Calculations on the (1 1 0) face of cubic NZr (film thickness 9.7 Å) with WC yield a work function of 2.69 eV. Measurements on NZr (Fm-3m) find a work function of 3.9 eV.

Calculations on a neutral C-on-Ge antisite (site 1 of 3) in 6H-GeC (P63mc) (36-atom cell, C-rich) with PBEsol (remark: doubtful: it includes the strain energy of another functional's geometry) yield a formation energy of 3.35 eV.

With SCAN, we obtain for ordered GaP0.5As0.5 (Cm) a theoretical band gap of 1.21 eV. When GaP0.5As0.5 (alloy, F-43m) is measured, the band gap is 2.0 eV (300 K).

With PBE, we obtain for layered hexagonal AlN a lattice constant a of 3.312 Å, a lattice constant c of 4.187 Å, a density of 3.422 g/cm³, a mean distance to the nearest neighbour of 1.912 Å and a shortest distance between two atoms of 1.912 Å. In experiments on AlN (phase not stated), the density is 3.26 g/cm³ (298 K, hexagonal).